copper diphosphide (No. 14) by r²SCAN+rVV10 -> computed band gap 0.97 eV [lab value: band gap 1.51 eV (optical absorption edge at room temperature)]
potassium telluride (No. 225), geometry: r2SCAN-rVV10 by PBE0 -> computed band gap 3.66 eV
Pb2MnO4 (No. 114) by optB88-vdW -> computed band gap 1.44 eV
B20 osmium monosilicide by vdW-DF3-opt2 -> computed band gap 0.49 eV [lab value: band gap 0.34 eV (cubic)]
α-cesium chloride (No. 221) by r²SCAN0 -> computed band gap 7.72 eV [lab value: band gap 8.3 eV]
B4C (Cm), on the r2SCAN structure by HSE06 with spin-orbit coupling -> computed band gap 3.80 eV [lab value: B4C (rhombohedral, R-3m): band gap 2.1 eV (298 K, listed as direct)]
cubic spinel germanium(IV) nitride, with r2SCAN cell and atomic positions by QSGW -> computed band gap 4.33 eV
Nowotny–Juza lithium zinc phosphide, with r2SCAN cell and atomic positions by an optimally tuned hybrid with spin-orbit coupling -> computed band gap 2.01 eV [lab value: band gap 2.04 eV (direct)]
Ag2VI3O11 (No. 61), geometry: r2SCAN-rVV10 by G0W0 from r²SCAN, plus r²SCAN's shift by spin-orbit coupling -> computed band gap 2.39 eV
zinc indium telluride (No. 82), geometry: r2SCAN-rVV10 by HLE17 -> computed band gap 1.36 eV [lab value: band gap 1.4 eV (roughly, a direct gap, at an unstated temperature, by optical absorption)]
NaBa2Cu3S5 (C2/m) by DFT (r2SCAN) -> computed band gap 0.57 eV
Y2Mo4O15 (No. 14) by HSEsol -> computed band gap 4.92 eV [lab value: optical gap 3.5 eV (roughly, from a Tauc plot for an indirect gap, at an unstated temperature, by diffuse reflectance, on a powder)]
europium(II) tungstate (No. 88) by PBE+D3 (remark: D3 may have made this false) -> computed band gap 0.16 eV
hauerite (MnS2) (Pa-3) by hybrid DFT (HSE06) -> computed band gap 2.34 eV [lab value: band gap 2.0 eV (approximate value quoted from Zhou et al.)]
wolframite indium tantalate, with r2SCAN cell and atomic positions by HISS -> computed band gap 6.21 eV
Rb5Li6B11O22 (C2), on the r2SCAN structure by evGW0 -> computed band gap 8.10 eV
K2Sn2S5 (C2/c), on the r2SCAN+rVV10 structure by mTASK -> computed band gap 2.52 eV [lab value: band gap 2.36 eV (monoclinic)]
Bi3O4Cl (No. 15), with r2SCAN cell and atomic positions by PBE0 -> computed band gap 4.30 eV [lab value: optical gap 2.79 eV (at an unstated temperature, on a powder)]
cubic cesium tin(IV) bromide by BLYP -> computed band gap 1.31 eV
cubic cesium tin trichloride (No. 221) by HSEsol -> computed band gap 1.06 eV [lab value: band gap 2.83 eV (cubic perovskite, powder, 300 K, UV-visible diffuse reflectance)]
KAg2PS4 (No. 121), with r2SCAN cell and atomic positions by r²SCAN0 -> computed band gap 3.25 eV [lab value: band gap 2.92 eV (powder, optical absorption edge)]
KInSe2 (C2/c), on the r2SCAN+rVV10 structure by HISS -> computed band gap 2.93 eV [lab value: KInSe2 (C2/c): band gap 2.71 eV (film, UV/visible spectroscopy)]
anglesite (lead(II) sulfate) (No. 62) by hybrid DFT (HSE06) -> computed band gap 5.60 eV
Rb2CuVS4 (No. 70) by optB88-vdW -> computed band gap 1.26 eV
mercury indium sulfide thiospinel, with r2SCAN cell and atomic positions by G0W0 from r²SCAN, plus r²SCAN's shift by spin-orbit coupling -> computed band gap 1.49 eV [lab value: band gap 2.0 eV (spinel, 300 K, direct, optical)]
K2Ce(PO4)2 (No. 141) by HSE06+D3 -> computed band gap 3.42 eV [lab value: K2Ce(PO4)2 (P21/c): band gap 2.46 eV (optical absorption)]
B1 zirconium monocarbide by r²SCANh -> computed band gap 0.00 eV
delta3-molybdenum mononitride by r²SCAN0 -> computed band gap 0.00 eV [lab value: band gap 0 eV (a metal, no gap)]
caesium arsenide (No. 185), geometry: r2SCAN-rVV10 by PBE0 -> computed band gap 1.27 eV
cristobalite-type boron phosphate, with r2SCAN cell and atomic positions by HSE06 with spin-orbit coupling -> computed band gap 9.51 eV
natrotantite (Na2Ta4O11), with r2SCAN cell and atomic positions by HSE06 with spin-orbit coupling -> computed band gap 4.91 eV [lab value: band gap 4.3 eV (powder)]
MnP-type IrSi (Pnma) by HSEsol -> computed band gap 0.00 eV